Calculated properties

Within r2SCAN+D3(BJ), TaWMoS$_{6}$ in Cm is found to have a min. Ta–1NN distance of 2.436 Å and a longest Ta–neighbour distance in the first coordination sphere of 2.457 Å.
Within BEEF-vdW, TiRu$_{4}$Al$_{3}$ in Cmmm (remark: doubtful: it includes the strain energy of another functional's geometry) is found to have a ΔE vs. I4/mmm order of 2.614 meV/atom.
Within SevenNet-l3i5 (machine-learned potential), MgCd$_{2}$Sn$_{2}$Se$_{5}$ in R$\bar{3}$m is found to have a Hill-averaged shear modulus G$_{H}$ of 22.57 GPa, a VRH-averaged elastic modulus E of 59.77 GPa, a C$_{11}$ of 84.34 GPa, a C$_{12}$ of 41.03 GPa, a C$_{13}$ of 43.53 GPa and a C$_{33}$ of 84.82 GPa.
C$_{10}$H$_{6}$Br$_{6}$N$_{2}$O$_{2}$ in P$\bar{1}$ was studied in SevenNet-0+D3(BJ) (machine-learned potential) (remark: doubtful: it relaxed to a cell whose proportions differ from the given one's by over 8%), where its Hill-averaged shear modulus G$_{H}$ equals 4.65 GPa, its VRH-averaged elastic modulus E equals 12.06 GPa and its Voigt-Reuss-Hill Poisson ratio ν$_{VRH}$ equals 0.298.
RuNi$_{3}$Cu$_{4}$ in P$\bar{4}$m2 was studied in DFT (LDA) (remark: doubtful; without LO-TO splitting), where its highest Γ-point phonon frequency equals 288 cm-1.
CaSb2RuO6 in R3 (-1.5% uniaxial strain along [0001]) was studied in OFR2, where its magnetic moment equals 0.20 μB per atom.
Within rVV10, C4H5N3O5 in P-1 (at 1 GPa) is found to have a cell volume per atom of 9.0 Å³ per atom. When C4H5N3O5 (P-1) at ambient pressure is measured, the volume is 9.84 Å³/atom (170 K, diffraction).
Within hybrid DFT (HSE06), PtAlIn in P4/nmm (uniaxial [100] strain of +2.25%) is found to have a calculated energy band gap of 0.00 eV.
Sm$_{4}$SbSe$_{3}$ in I4/mmm (-3% biaxial strain in (001), no Poisson relaxation) was studied in DFT (r2SCAN), where its density of states within about 0.2 eV of the Fermi energy equals 1.701 states/eV per atom, its spin polarization near E$_{F}$ equals 97.14 %, its maximum spin magnetic moment on a single atom equals 5.669 Bohr magnetons, its ΔE vs. the undeformed cell equals 22.78 meV/atom and its average in-plane stress (tensile positive) equals -4.646 GPa.
KPuCO$_{5}$ in P6$_{3}$/mmc was studied in mBEEF, where its magnetic moment equals 0.38 μB per atom.
Within hybrid DFT (HSE06), In$_{6}$S$_{7}$ in P2$_{1}$/m (uniaxial [010] strain of +0.8%) is found to have a calculated energy band gap of 0.82 eV. Experiment gives unstrained In6S7 (P21/m) a band gap of 0.93 eV (optical band-edge spectroscopy).
LaAlRu$_{2}$O$_{6}$ in R3 was studied in hybrid DFT (HSE06), where its calculated direct band gap equals 1.688 eV.
Zn$_{2}$Pb$_{2}$As$_{3}$P in C2 was studied in N12, where its calculated energy band gap equals 0.00 eV.
Mn3In2Si in Cmmm was studied in DFT (r2SCAN) (remark: doubtful: the cells may differ in a second way, such as a distortion that only some of them made, so their differences needn't come from the stated change), where its bulk modulus K equals 81 GPa.
LiNbS$_{3}$ in R$\bar{3}$ was studied in DFT (PBEsol), where its formation energy equals -1.03 eV atom⁻¹.
Within EAM (force field), PdAu$_{5}$Ag$_{4}$ in Cmmm (remark: without LO-TO splitting) is found to have a highest Γ-point phonon frequency of 170 cm-1.
C$_{6}$H$_{4}$ClN$_{3}$ in P$\bar{1}$ (0.5 GPa) was studied in r2SCAN+rVV10, where its cell volume per atom equals 9.9 Å³ per atom. In experiments on C6H4ClN3 (P-1) at ambient pressure, the volume is 10.63 Å³/atom (100 K, diffraction).
Within vdW-DF3-opt2, Hf$_{2}$C in P$\bar{3}$m1 (with the lattice vectors of Ta$_{2}$C) is found to have a density of states within about 0.2 eV of the Fermi energy of 0.565 states/eV per atom and an average Fermi velocity of 3.526 10⁵ m/s.
Ni$_{2}$CoAl$_{5}$ in Imm2 was studied in DFT (r2SCAN), where its density of states within about 0.2 eV of the Fermi energy equals 0.326 states/eV per atom.
Ga$_{3}$AsSb$_{2}$ in Cm was studied in DFT (r2SCAN), where its formation energy equals 0.06 eV atom⁻¹.
Within PET-OMat-S (machine-learned potential), TiNbBi in P4/nmm is found to have a lowest q = 0 optical phonon frequency ν$_{opt}$ (minus sign if imaginary) of 70.12 cm-1.
Within vdW-DF, Ag$_{2}$CuIn$_{3}$ in P3m1 (remark: doubtful: it includes the strain energy of another functional's geometry) is found to have a formation energy of 0.21 eV atom⁻¹.
TlAu$_{2}$PO$_{4}$ in I$\bar{4}$2m was studied in BLYP, where its calculated direct band gap equals 0.962 eV.
Within PET-OMat-S (machine-learned potential), Cs$_{2}$Li$_{4}$ReO$_{6}$ in P$\bar{3}$m1 is found to have a lowest q = 0 optical phonon frequency ν$_{opt}$ (minus sign if imaginary) of -108.7 cm-1.